[r2SCAN] orthorhombic WCrSi4 (#65): DOS within ~0.2 eV of EF = 0.075 states/eV per atom
[GFN1-xTB (tight binding)] fluorite-type cobalt disilicide (#225), at 4 GPa: volume per atom = 13 Å³ per atom; vs lab value: CoSi2 (Fm-3m) at ambient pressure: volume = 12.87 Å³/atom (diffraction)
[r2SCAN] rhombohedral ScGaO3 (#155), +2.4% biaxial strain in the (0001) plane, other dimensions held: strain energy = 19.00 meV/atom, average of the two in-plane principal stresses (tension taken as positive) = 11.29 GPa
[PBE] rhombohedral Li4MnCo3O8 (#166): maximum local spin moment = 1.976 μB, structural energy difference relative to the P2/m form = -19.22 meV/atom
[SevenNet-l3i5 (machine-learned potential)] trigonal YSc2N3 (#164): ΔEf = -1.8 eV/atom
[PET-MAD-S 1.6 (machine-learned potential)] Bi2O2S (I4/mmm), on the lattice of Bi2O2Se: elastic constant C11 = 152.0 GPa, elastic constant C12 = 54.56 GPa, elastic constant C13 = 28.62 GPa, elastic constant C33 = 116.3 GPa, elastic constant C44 = -18.57 GPa
[r²SCAN+rVV10] hexagonal LuPbAsI2 (#187) (remark: doubtful): directionally averaged hole effective mass (harmonic mean) = 0.989 m_0
[MS2] monoclinic Li3Al2NiO6 (#12): net magnetic moment μ = 0.1 μ_B/atom
[r²SCAN+rVV10] cubic AlVO3 (#221): net magnetic moment μ = 0.4 μ_B/atom
[HSE06] trigonal lead bromide (#164): calculated bandgap energy = 3.3 eV; vs lab value: PbBr2 (Pnma): band gap = 4.1 eV (8 K, two-photon excitation spectroscopy)
[PET-MAD-S 1.6+D3(BJ) (machine-learned potential)] trigonal copper indium sulfide (#156): volume per atom = 21 Å³ per atom; vs lab value: CuInS2 (I-42d): volume = 21.22 Å³/atom (diffraction)
[PBE] rhombohedral PbCdTe2 (#166), -1.5% biaxial strain in the (0001) plane: DOS within ~0.2 eV of EF = 0.123 states/eV per atom